DFT results

crystal	space group	method	remark	volume [Å³/atom]	lab value
GaAlN$_2$	#156	DFT-PBEsol	-	10.9	-
Au$_2$Ag$_7$Sn$_3$	#38	DFT-r2SCAN	-	19.5	-
spinel manganese thiochromite	-	PET-OMat-S (machine-learned potential)	not the ground state	18.5	volume 18.45 Å³/atom (diffraction)
Nb$_2$O$_5$ (niobium pentoxide)	#65	SevenNet-0 (machine-learned potential)	-	14.4	Nb2O5 (C2/c): volume 11.91 Å³/atom (diffraction)
V$_3$Pd$_2$O$_9$	#9	PBE+U	-	13.5	-
Ta$_2$NbPN$_2$	#6	DFT-PBEsol	-	13.1	-
Pt$_2$S$_2$SeTe	#156	DFT (LDA)	-	19.5	-
NbMoCo$_2$	#65	AM05	-	12.9	-